Simulation summary

When Ba₂IrPtGa₂ [P4mm, tetragonal] is calculated with r2SCAN+rVV10, the calculated density is 9.04 g/cm³, the energy relative to the most stable decomposition products is 98 meV/atom, the cohesive energy per atom is 4.66 eV/atom and the electronic density of states at the Fermi level N(E_F) is 0.50 per eV per atom.
We ran VASP (PBEsol with hybrid band edges) on BAs, doped with 10^19 cm⁻³ Be, grown at 900 °C with anion share 0.5 (remark: in holes, at the solubility limit) and found that its log₁₀(doping limit/cm⁻³) is 19.22.
In experiments on KZn4P3 (R-3m), the volume is 20.19 Å³/atom (200 K, diffraction). When KZn4P3 [R-3m] is calculated with r2SCAN, the average volume per atom is 19.9 Å^3/atom.
When the (0001) facet of Mg₄Ga₃B₆ [R-3m, rhombohedral] is calculated with RPBE, the E_ads(H) from RPBE is 0.46 eV.
We ran RPBE on the (111) facet of PuFeC₂ [Amm2, orthorhombic] and found that its RPBE E_ads(N₂, molecular) is -0.23 eV.
We ran PBE on the (100) facet of Ba₂Ir₃PtSn₄ [P4mm, tetragonal] and found that its specific surface energy is 0.76 J/m2.
We ran r2SCAN on Y2Ta2O7Cl2 [C2/m] and found that its magnetization M is 0.00 μ_B/atom.
We ran r2SCAN on CsBaScGe2O7 [P-1] and found that its magnetization M is 0.00 μ_B/atom.
When Li2Ir [P6/mmm] is calculated with PBE, the average volume per atom is 13.4 Å^3/atom.
Experimentally, SrZnF4 (I41/a) has a volume of 14.42 Å³/atom (diffraction). We ran r2SCAN on SrZnF₄ [Cmc2₁, orthorhombic] and found that its average volume per atom is 13.7 Å^3/atom.
When CrB-type YSi is calculated with PBEsol, the magnetization M is 0.00 μ_B/atom.
When YRuAl [Cmcm, orthorhombic] is calculated with r2SCAN, the calculated density is 6.55 g/cm³, the energy relative to the most stable decomposition products is 27 meV/atom, the cohesive energy per atom is 5.25 eV/atom and the electronic density of states at the Fermi level N(E_F) is 0.88 per eV per atom.
When Sr₃Rh₄Pb₄ [I4/mmm, tetragonal] is calculated with PBE, the calculated density is 8.64 g/cm³, the energy relative to the most stable decomposition products is -13 meV/atom, the cohesive energy per atom is 3.93 eV/atom and the electronic density of states at the Fermi level N(E_F) is 0.50 per eV per atom.
When the (11-22) surface of LiAlS2 [P3m1] is calculated with r2SCAN+rVV10, the specific surface energy is 0.53 J/m2.
When scheelite-type CaWO₄ is calculated with r2SCAN, the average electron effective mass is 3.93 m0.
When ⅔ H + ⅓ OH on Si(111) is calculated with PBEsol (remark: counted from the hydrogen-terminated face), the surface stress change is 0.0271 N/m.